{"compound": "MoW2O9", "space_group": "Cmmm", "system": "+3% uniaxial strain along [001]", "method": "DFT (r2SCAN)", "V/N [Å³ per atom]": 15.3}
{"compound": "RuAl2", "space_group": "I4/mmm", "method": "DFT (PBE)", "V/N [Å³ per atom]": 14.1}
{"compound": "ordered Ba0.5Sr0.5ZrO3", "space_group": "Amm2", "system": "-1% biaxial strain in the (001) plane", "method": "DFT (PBEsol)", "V/N [Å³ per atom]": 14.3}
{"compound": "LaLuAl2O6", "space_group": "P-3m1", "system": "at 9 GPa", "method": "PET-OMat-S+D3(BJ) (machine-learned potential)", "V/N [Å³ per atom]": 11.7}
{"compound": "B1 indium arsenide", "method": "PBE+rVV10L", "V/N [Å³ per atom]": 23.4, "lab value": "InAs (F-43m): volume = 27.79 Å³/atom (diffraction)"}
{"compound": "delafossite copper tantalum nitride", "system": "-0.8% biaxial strain in the (10-10) plane", "method": "PET-OMAD-S (machine-learned potential)", "V/N [Å³ per atom]": 12.0, "lab value": "unstrained CuTaN2 (R-3m): volume = 12.38 Å³/atom (293 K, diffraction)"}
{"compound": "ScTi3N4", "space_group": "Pm-3m", "system": "-2% biaxial strain in the (001) plane", "method": "PET-OMAD-S (machine-learned potential)", "V/N [Å³ per atom]": 9.3}
{"compound": "CuAl7", "space_group": "C2/m", "system": "at 1.5 GPa", "method": "EAM (force field)", "V/N [Å³ per atom]": 14.6}